| compound | symmetry | system | method | remark | V/N [Å³/atom] | experiment |
|---|---|---|---|---|---|---|
| In2Si2O7 | C2/m | -1% uniaxial strain along [001] | MACE-MPA-0 (machine-learned potential) | - | 12.4 | unstrained In2Si2O7 (C2/m): volume 11.89 Å³/atom (300 K, diffraction) |
| Li2ZrBr6 | P-31m | - | MACE-MPA-0+D3(BJ) (machine-learned potential) | - | 26.5 | - |
| IrNiP | P4/nmm | - | DFT-PBEsol | - | 11.9 | - |
| CoSnTe | P21/c | - | SevenNet-l3i5 (machine-learned potential) | - | 20.8 | - |
| Cs2MgClI3 | Immm | - | PET-OMat-S (machine-learned potential) | - | 43.3 | - |
| Sr2NiCuAs2 | P-6m2 | - | DFT-HSE06 | - | 22.0 | - |
| Al2Ge2O7 | C2/c | - | DFT-PBEsol | - | 11.5 | volume 11.39 Å³/atom (diffraction) |
| BiVO3 | R3c | - | PET-OMat-S (machine-learned potential) | - | 13.0 | - |
| VPO5 | P42/mbc | +2% [001] uniaxial strain | DFT-r2SCAN | - | 12.8 | unstrained VPO5 (Pnma): volume 11.87 Å³/atom (diffraction) |
| L12 Sc3In | - | - | optPBE-vdW | - | 23.1 | Sc3In (P63/mmc): volume 23.13 Å³/atom (diffraction) |
| CaZrO3 | R-3c | - | rigid-ion Morse (force field) | - | 13.3 | CaZrO3 (Pm-3m): volume 12.99 Å³/atom (diffraction) |
| GeP | Cmc21 | - | r²SCAN+D3(BJ) | - | 21.7 | GeP (C2/m): volume 20.75 Å³/atom (90 K, diffraction) |
| Ag3LaZr2 | P4/mmm | - | DFT-r2SCAN | - | 22.4 | - |
| HfZr3S3Se5 | Cm | 4 GPa | GFN1-xTB (tight binding) | doubtful: it relaxed to a cell whose proportions differ from the given one's by over 8% | 21.8 | - |
| SrPb4Se4S | Immm | -3% equibiaxial strain in (100) | PET-MAD-S 1.6 (machine-learned potential) | - | 28.2 | - |
| Al3Cu7 | Cm | - | DFT-r2SCAN | - | 12.4 | - |
| InGaAl2N4 | P3m1 | - | DFT-PBEsol | - | 11.9 | - |
| CrBrI2 | Cmcm | - | optPBE-vdW | not the ground state | 34.7 | - |
| In5Al3As4Sb4 | R3m | - | DFT-HSE06 | - | 29.5 | - |
| TaS2 | R-3m | 6 GPa | vdW-DF-cx | - | 17.5 | TaS2 (Fmm2) at ambient pressure: volume 35.06 Å³/atom (diffraction) |
| Ca4Sn3O10 | I4/mmm | - | MACE-MPA-0 (machine-learned potential) | - | 13.7 | - |
| Ag6CdGa | P4/mmm | - | DFT (LDA) | - | 16.4 | - |
| Pb2ScBiO6 | Fm-3m | - | DFT-HSE06 | - | 14.1 | - |
| SrCaMg4Al4N8 | P1 | +2.25% biaxial strain in the (001) plane | DFT-r2SCAN | - | 12.5 | - |